Calculated properties

Formula	Space group	Case	Functional	Mean atomic volume [Å³ per atom]	experimental value
RuMoN2	P4/mmm	-	PBEsol	9.8	-
GaBPAs	P3m1	-2.4% biaxial strain in the (0001) plane	r²SCAN	16.2	-
ordered Sn₀.₅Ge₀.₂₅Si₀.₂₅	P3m1	-	SevenNet-0 (machine-learned potential)	28.8	-
L12 PdCu3	Pm-3m	-2% biaxial strain in the (001) plane	LDA	11.7	unstrained PdCu3 (Pm-3m): volume = 12.56 Å³/atom (diffraction)
Ni₄AgCuSn₂	R-3m	ε_[0001] = +2.25%, uniaxial	PBEsol	13.6	-
ordered Ga₀.₅Al₁.₅O₃	Cm	-	PBEsol	9.5	-
Pd₃Cu₃Sn₂	R-3m	pressure: 16 GPa	PET-MAD-S 1.6 (machine-learned potential)	13.6	-
In₂GaBP₄	Pm	-	LAK	21.1	-
ordered Ta₀.₅Nb₀.₅S₂	P-3m1	-	r²SCAN+D3(BJ)	19.5	-
2H-Ge	-	+1.5% (0001) biaxial strain	r²SCAN	23.5	unstrained Ge (Fd-3m): volume = 22.63 Å³/atom (298 K, diffraction)
K₃SbS₃	R3c	-	PET-OMAD-S (machine-learned potential)	28.9	-
ZrWS₄	P-6m2	-2% (0001) biaxial strain	PBE+D3(BJ)	18.6	-
IrSe₂	P-3m1	+2.4% (0001) biaxial strain	LDA	19.4	unstrained IrSe2 (Pnma): volume = 19.35 Å³/atom (diffraction)
Ag5PS4Cl2	Amm2	-	PBE	22.1	volume = 21.53 Å³/atom (diffraction)
pyrite-type RhSe₂	-	-	PBE	18.8	volume = 17.84 Å³/atom (diffraction)
NbWO₄	Cmmm	-0.8% (100) biaxial strain	PBE	11.5	-
Hg₃Zn₂S₃Se₂	Cm	-	PBE	25.5	-
Ta2Nb4AsP5	Imm2	+1.5% biaxial strain in the (001) plane	PET-OMAD-S (machine-learned potential)	16.0	-
Sb₂POCl	P4/nmm	-	PBEsol	20.4	-
ZrTa₂WN₄	Cmmm	pressure: 3 GPa	r²SCAN	10.7	-
Ti₂Ru₃RhAl₂	P4/mmm	-2% (001) biaxial strain	r²SCAN	13.6	-
VW₂NbS₈	P3m1	-	PBE+D3(BJ)	17.5	-
Nb₃CS₂	P-3m1	pressure: 6 GPa	PET-OMat-S (machine-learned potential)	14.3	-
InBSb₂	R3m	pressure: 4.5 GPa	AM05	23.6	-